Compound & Symmetry & System & Theory & Mean atomic volume [Å³/atom] & experiment \\
\hline
vacancy-ordered double perovskite cesium hexachloromolybdate(IV) & Fm-3m, no. 225 & - & DFT (LDA) & 26.9 & volume = 29.58 Å³/atom (293 K, diffraction) \\
Ba3HfSn2O9 & P4/mmm & - & DFT-PBEsol & 14.1 & - \\
Mo1 Se8 Ta1 Ti2 & Pmm2, no. 25 & biaxial ε_∥ = +2.4%, (010) plane & rev-vdW-DF2 & 22.3 & - \\
Al1 La2 O6 Sc1 & P4/mmm, no. 123 & at 1.5 GPa & PET-OMAD-S (machine-learned potential) & 12.1 & - \\
α-copper indium diselenide & - & uniaxial [110] strain of +1.6% & PBE+D4 & 24.7 & unstrained CuInSe2 (I-42d): volume = 24.24 Å³/atom (diffraction) \\
AlOCl & Pmmn & +2% uniaxial strain along [100] & MACE-MPA-0+D3(BJ) (machine-learned potential) & 15.6 & unstrained AlOCl (Pmmn): volume = 16.71 Å³/atom (diffraction) \\
Cr1 O7 P2 & P2_1, no. 4 & - & PBE+U & 13.0 & - \\
Bi2 Na3 & C2/c, no. 15 & uniaxial [100] strain of +2.4% & DFT-PBEsol & 30.1 & - \\
Au1 Co1 Cu1 & P3m1, no. 156 & at 5 GPa & DFT-PBEsol & 13.0 & - \\
HfZr2N3 & P-3m1 & -0.5% uniaxial strain along [11-20] & DFT (r2SCAN) & 11.8 & - \\
CaPbTe2 & P4/mmm & +1.6% biaxial strain in the (001) plane & DFT-PBE & 35.2 & - \\
pyrochlore lanthanum hafnate & - & - & DFT-PBE & 14.4 & - \\